Simulation summary

Au₂AgSn (space group P4/mmm, tetragonal); DFT-LDA; density of states within about 0.2 eV of the Fermi energy: 0.272 states/eV per atom; mean carrier speed at the Fermi energy: 10.23 10⁵ m/s
C₈H₆N₂S₆ (space group P2₁/c, monoclinic); PET-OMat-S+D3(BJ) (machine-learned potential); cell volume per atom: 13.0 Å3/atom; vs measured: volume = 13.60 Å³/atom (150 K, diffraction)
MgCdS₂ (space group P3m1, trigonal), keeping the MgZnS₂ lattice; DFT (PBEsol); direction-averaged hole mass mh (harmonic mean): 0.526 m0
Co₅Ga₆ (space group Immm, orthorhombic), +1% strain applied along the [100] axis; r2SCAN meta-GGA; unit cell dimension a: 4.056 angstrom; lattice parameter b: 5.556 angstrom; c-axis lattice parameter: 12.02 angstrom; mass per unit volume: 8.743 g/cm^3; average nearest-neighbor distance ⟨dNN⟩: 2.430 angstrom; shortest Ga–neighbor distance in the first coordination shell: 2.416 angstrom
CaBiSeS (space group R3m); MS2 (remark: doubtful: it includes the strain energy of another functional's geometry); formation energy per atom: -0.97 eV/atom
Sr₃Ga₃Ge₂NbO₁₄ (space group P321, trigonal); HSE06 hybrid DFT; theoretical electronic band gap: 5.20 eV
C₁₀H₁₂N₂Se₄ (space group P1̄, triclinic); rVV10; cell volume per atom: 11.9 Å3/atom
PbZnS₂ (space group I4̄2d, tetragonal); PET-MAD-S 1.6 (machine-learned potential); cell volume per atom: 23.5 Å3/atom
Sr₈AuN₄ (space group R3̄m, rhombohedral), [112̄0]–[0001] shear strain: +2.4%; r2SCAN meta-GGA; density of states within about 0.4 eV of the Fermi energy: 0.239 states/eV per atom; ΔE vs. the undeformed cell: 0.473 meV/atom; stress in shear: 0.202 GPa
PbSiP₂ (space group I4̄2d, tetragonal); r2SCAN meta-GGA; cell volume per atom: 22.6 Å3/atom
TiSOCl₆ (space group P1̄, triclinic), -1% equibiaxial strain in (001); HSE06+D3(BJ); theoretical electronic band gap: 3.66 eV
Zr₃In₂ (space group R3̄m, rhombohedral); r²SCAN-L; density of states within about 0.2 eV of the Fermi energy: 0.990 states/eV per atom
NbCo₃ (space group I4/mmm, tetragonal), pressurized to 6 GPa; DFT-LDA; cell volume per atom: 11.1 Å3/atom
MgFeRh₄Al₂ (space group P4/mmm, tetragonal); MACE-MPA-0 (machine-learned potential); c44: 103.6 GPa; polycrystalline Poisson's ratio ν (Hill average): 0.284; speed of sound (longitudinal, polycrystalline): 6.188 km s⁻¹; transverse acoustic velocity vT in polycrystalline form: 3.398 km s⁻¹; Debye characteristic temperature from elastic data: 468.9 K
Sr₂Cr₃As₂O₂ (space group I4/mmm, tetragonal), NSP calculation; vdW-DF-cx (remark: doubtful: it includes the strain energy of another functional's geometry); total energy with respect to the ferromagnetically initialized calculation: 255.1 meV per Cr atom
Sc₅PdAl₄ (space group P4/mmm, tetragonal), keeping the Sc₅PdGa₄ lattice; HSE12+SOC; theoretical electronic band gap: 0.00 eV
ZrWGe (space group I4/mmm, tetragonal); BEEF-vdW; density of states within about 0.2 eV of the Fermi energy: 0.471 states/eV per atom
Rb₂UBr₆ (space group Fm3̄m, cubic), +3% equibiaxial strain in (001); DFT (PBEsol); cell volume per atom: 36.4 Å3/atom
Ti2NbCo6Ni3 (space group R3m); r2SCAN meta-GGA; mass per unit volume: 8.701 g/cm^3; average nearest-neighbor distance ⟨dNN⟩: 2.443 angstrom; unit cell dimension a: 5.075 angstrom; c-axis lattice parameter: 18.44 angstrom; avg. NN distance at the Nb site (12 neighbors): 2.553 angstrom
Mg₃HfTi₂Pt₆ (space group Cmmm, orthorhombic); HSE06 hybrid DFT (remark: doubtful: it includes the strain energy of another functional's geometry); formation energy per atom: -1.05 eV/atom
TiC (space group P63/mmc), at 2 GPa; DFT-LDA; density of states within about 0.2 eV of the Fermi energy: 0.262 states/eV per atom; mean carrier speed at the Fermi energy: 4.237 10⁵ m/s
BeCd₆S₇ (space group R3, rhombohedral); HSE06 hybrid DFT; theoretical Eg^dir: 2.453 eV; direction-averaged hole mass mh (harmonic mean): 0.413 m0
GaSc₃N₄ (space group Imm2, orthorhombic); HSE12s; theoretical Eg^dir: 2.504 eV
SrCaRh2In8 (space group Pmm2); r2SCAN meta-GGA; density of states within about 0.4 eV of the Fermi energy: 0.264 states/eV per atom
Sc3Pd2Sn4 (space group P-6); PET-OMAD-S (machine-learned potential) (remark: without LO-TO splitting); highest Γ-point phonon frequency: 198 cm-1
Mo3RhPt2 (space group P3m1); r2SCAN meta-GGA; density of states within about 0.2 eV of the Fermi energy: 0.910 states/eV per atom
Nb3WAl2B2 (space group P3m1); PET-OMat-S (machine-learned potential); cell volume per atom: 15.0 Å3/atom
La2Zr2S7 (space group Fd-3m); SG4; theoretical electronic band gap: 1.36 eV
HfNi₄Li (space group F4̄3m, cubic); DFT (PBEsol); cell volume per atom: 12.3 Å3/atom
Ta₃NbMo₂ (space group I4/mmm, tetragonal); DFT-LDA; density of states within about 0.4 eV of the Fermi energy: 0.996 states/eV per atom
TiFe4Ir (space group F-43m), spins parallel; WC; magnetization M: 1.07 Bohr magnetons per atom
YRu₄Pb₆ (space group I4̄2m, tetragonal); PET-OMat-S (machine-learned potential); incompressibility: 101 GPa